Calculated properties

rhombohedral HfSnSe₄ (R3̄m) by DFT-PBE → volume 25 Å³ per atom
Mn₃PdN antiperovskite by SevenNet-0 (machine-learned potential) (remark: not the ground state) → volume 12 Å³ per atom [experiment: volume 12.60 Å³/atom (diffraction)]
Ti2CoCu (P4/mmm), -2% uniaxial strain along [100] by EAM (force field) → volume 14 Å³ per atom
Mo3W5N8 (C2/m), +2.4% uniaxial strain along [001] by DFT-PBE → volume 10 Å³ per atom
monoclinic Ta₃VO₁₀ (Pm), -1.5% (001) biaxial strain by PET-MAD-S 1.6 (machine-learned potential) → volume 13 Å³ per atom
Ga4PAs3 (Fmm2) by PET-OMAD-S (machine-learned potential) → volume 22 Å³ per atom
tetragonal Co₂Pd₃Si₁₀ (I4/mmm), +0.8% (001) biaxial strain by DFT-PBEsol → volume 14 Å³ per atom
greenockite (cadmium sulfide) by PET-OMAD-S+D3(BJ) (machine-learned potential) → volume 24 Å³ per atom [experiment: volume 25.12 Å³/atom (diffraction)]
tetragonal Ba₂TaRuO₆ (P4/mmm), uniaxial [100] strain of -2% by DFT-r2SCAN → volume 13 Å³ per atom
trigonal InGaP₂ (P3m1), 38% unlike-species pairs, P3m1 ordering by PET-MAD-S 1.6 (machine-learned potential) → volume 23 Å³ per atom
monoclinic Sr₃Ni₂O₅ (Cm) by PBE+U → volume 15 Å³ per atom
cubic MnFeCoSn (F4̄3m), uniaxial [110] strain of -2.25% by DFT-PBEsol → volume 13 Å³ per atom
HfTa2C3 (I4/mmm), +1.6% uniaxial strain along [100] by DFT-PBE → volume 12 Å³ per atom
tetragonal Cu₂PbGeS₄ (I4̄) by PET-MAD-S 1.6 (machine-learned potential) → volume 22 Å³ per atom
trigonal TiSiC₂ (P3m1) by DFT-PBE → volume 12 Å³ per atom
hexagonal ScAuGe (P6₃mc), +1% (112̄0) biaxial strain by PET-OMAD-S (machine-learned potential) → volume 18 Å³ per atom [experiment: unstrained ScAuGe (P63mc): volume 18.34 Å³/atom (diffraction)]
tetragonal CdPbAs₂ (P4̄m2), at a pressure of 2 GPa by AM05 → volume 29 Å³ per atom
tetragonal InSi₂NbO₈ (I4̄m2) by vdW-DF-C09 → volume 11 Å³ per atom
orthorhombic Sr₂CaF₆ (Immm), at a pressure of 5 GPa by DFT-PBEsol → volume 14 Å³ per atom
trigonal silicon diselenide (P3̄m1) by r2SCAN+D3(BJ) → volume 22 Å³ per atom [experiment: SiSe2 (Ibam): volume 28.28 Å³/atom (diffraction)]
ZrSSe (P3m1) by DFT (LDA) → volume 23 Å³ per atom
C49 TiSi2 (Cmcm), +1.5% biaxial strain in the (010) plane by PET-MAD-S 1.6 (machine-learned potential) → volume 14 Å³ per atom [experiment: unstrained TiSi2 (Fddd): volume 14.14 Å³/atom (diffraction)]
trigonal NbMoN₂ (P3̄m1) by MACE-MPA-0 (machine-learned potential) → volume 10 Å³ per atom
CuCdGe2O6 (R3) by DFT-PBE → volume 11 Å³ per atom